Simulation summary

- HgCd2S2Se (space group P3m1): AM05 atomic volume 26.2 Å3/atom
- Au3CsNI (space group P3m1): PBEsol atomic volume 31.3 Å3/atom
- Mg3Al3InSc2O12 (space group Cm), +0.5% biaxial strain in the (001) plane: r2SCAN atomic volume 11.0 Å3/atom
- delta-Al3Ni2: EAM (force field) atomic volume 15.7 Å3/atom
- cubic SrTiO3 (space group Pm-3m), -1% uniaxial strain along [001]: LAK atomic volume 12.2 Å3/atom; vs expt.: unstrained SrTiO3 (Pm-3m): volume = 11.85 Å³/atom (diffraction)
- NbZrSrKO6 (space group P4_2/mmc): r2SCAN atomic volume 13.6 Å3/atom
- rutile WO2 (space group P42/mnm), +1.2% biaxial strain in the (001) plane: PET-OMAD-S (machine-learned potential) atomic volume 11.2 Å3/atom; vs expt.: unstrained WO2 (P21/c): volume = 11.09 Å³/atom (diffraction)
- Al2Ni2CoTi (space group Amm2), at 4 GPa: PET-OMat-S (machine-learned potential) atomic volume 12.3 Å3/atom